Computed values

Q: What does DFT (PBEsol) give for Br$_3$ClGeK$_2$ (Immm, orthorhombic)?
A: The volume is 32.5 Å³/atom.

Q: What does DFT (PBEsol) give for ordered W$_{0.5}$Mo$_{2.5}$Al (P$\bar{4}$m2, tetragonal)?
A: The volume is 14.9 Å³/atom.

Q: What does HSE12 give for Pd$_3$Zn (Pm$\bar{3}$m, cubic) (-1.5% (001) biaxial strain)?
A: The volume is 14.7 Å³/atom.

Q: What does r2SCAN+D3(BJ)-ATM give for ZrSn2S3Se3 (P3m1) (-0.75% uniaxial strain along [11-20])?
A: The volume is 24.6 Å³/atom.

Task: estimate the BLYP result for Ga$_5$LaNi$_2$ (Immm, orthorhombic).
Answer: volume 18.6 Å³/atom

Q: What does DFT (PBEsol) give for HfRh$_2$Zn (Immm, orthorhombic)?
A: The volume is 14.9 Å³/atom.

Task: estimate the optB86b-vdW result for CGeSi$_2$ (Pmm2, orthorhombic) (-2.25% uniaxial strain parallel to [010]).
Answer: volume 15.5 Å³/atom

Task: estimate the mBEEF result for GaHf$_2$Mn$_3$ (R$\bar{3}$m, rhombohedral) (-0.5% (0001) biaxial strain).
Answer: volume 13.9 Å³/atom

Q: What does PET-OMat-S (machine-learned potential) give for orthorhombic AgAlO$_2$ (+4.5% uniaxial strain parallel to [001])?
A: The volume is 13.3 Å³/atom.
Experimentally, unstrained AgAlO2 (Pna21) has a volume of 12.73 Å³/atom (diffraction).

Q: What does r2SCAN+rVV10 give for CaGeSe$_4$Tl$_2$ (I$\bar{4}$2m, tetragonal)?
A: The volume is 27.8 Å³/atom.

Task: estimate the DFT (PBEsol) result for ordered In$_{0.2}$Al$_{0.8}$P$_{0.2}$As$_{0.8}$ (R3m, rhombohedral) (+2% (0001) biaxial strain).
Answer: volume 24.1 Å³/atom

Task: estimate the PET-OMat-S (machine-learned potential) result for AuLaSn (P6$_3$mc, hexagonal).
Answer: volume 26.5 Å³/atom

Task: estimate the DFT (PBEsol) result for Br$_5$K$_2$P (C2, monoclinic).
Answer: volume 39.3 Å³/atom

Q: What does hybrid DFT (HSE06) give for CoPtW (Imm2, orthorhombic) (-1% uniaxial strain parallel to [010])?
A: The volume is 13.5 Å³/atom.

Task: estimate the DFT (PBEsol) result for BeCd$_2$HgSe$_4$ (Pmm2, orthorhombic).
Answer: volume 25.0 Å³/atom

Task: estimate the BEEF-vdW result for ordered PbHg$_2$Se$_{1.5}$S$_{1.5}$ (P1, triclinic) (+1% (001) biaxial strain) (remark: doubtful: it relaxed to a cell whose proportions differ from the given one's by over 8%).
Answer: volume 32.7 Å³/atom

Q: What does OFR2 give for FeNi2ZnN (P4/mmm)?
A: The volume is 10.4 Å³/atom.

Q: What does PET-MAD-S 1.6 (machine-learned potential) give for ordered Sn$_{2.5}$Ge$_{0.5}$Si$_2$C (Cm, monoclinic) (+2% (001) biaxial strain)?
A: The volume is 22.5 Å³/atom.

Q: What does PBE0 give for ordered Ag$_2$Si$_{0.5}$Ge$_{0.5}$Te$_3$ (Cm, monoclinic)?
A: The volume is 31.0 Å³/atom.

Task: estimate the hybrid DFT (HSE06) result for Nb$_2$Ru (P$\bar{3}$m1, trigonal) (2 GPa).
Answer: volume 16.0 Å³/atom

Q: What does revTPSS give for Cs$_2$H$_4$Mg (I4/mmm, tetragonal)?
A: The volume is 19.4 Å³/atom.
When Cs2H4Mg (Pnma) is measured, the volume is 23.59 Å³/atom (diffraction).

Q: What does hybrid DFT (HSE06) give for Rh$_3$TaTi$_2$ (P4/mmm, tetragonal)?
A: The volume is 14.9 Å³/atom.

Q: What does SevenNet-0 (machine-learned potential) give for CGeSi$_6$ (R3m, rhombohedral) (15 GPa)?
A: The volume is 15.9 Å³/atom.

Q: What does optB88-vdW give for NbTaSi2C4 (P3m1) (-0.8% uniaxial strain along [11-20])?
A: The volume is 12.4 Å³/atom.

Task: estimate the DFT (LDA) result for C$_2$NbSc (R$\bar{3}$m, rhombohedral).
Answer: volume 11.3 Å³/atom

Q: What does DFT (r2SCAN) give for ordered ZnGa$_{0.5}$Al$_{0.5}$ (C2/m, monoclinic)?
A: The volume is 15.5 Å³/atom.

Task: estimate the DFT (PBEsol) result for BeCuGaS$_3$ (Cm, monoclinic).
Answer: volume 16.8 Å³/atom

Q: What does vdW-DF3-opt2 give for Al$_2$CdW (I4/mmm, tetragonal)?
A: The volume is 16.3 Å³/atom.

Q: What does DFT (r2SCAN) give for GaRhS (Pmn2$_1$, orthorhombic) (-1% uniaxial strain parallel to [010])?
A: The volume is 16.2 Å³/atom.

Q: What does HSE12 give for Ca$_2$NiO$_6$Sb (Fm$\bar{3}$m, cubic)?
A: The volume is 11.3 Å³/atom.

Q: What does PET-OMAD-S (machine-learned potential) give for ordered InGa$_{0.5}$Al$_{0.5}$NP (Amm2, orthorhombic)?
A: The volume is 17.4 Å³/atom.

Q: What does PET-OMat-S (machine-learned potential) give for chalcopyrite CuInSe$_2$?
A: The volume is 25.4 Å³/atom.
When CuInSe2 (I-42d) is measured, the volume is 24.24 Å³/atom (diffraction).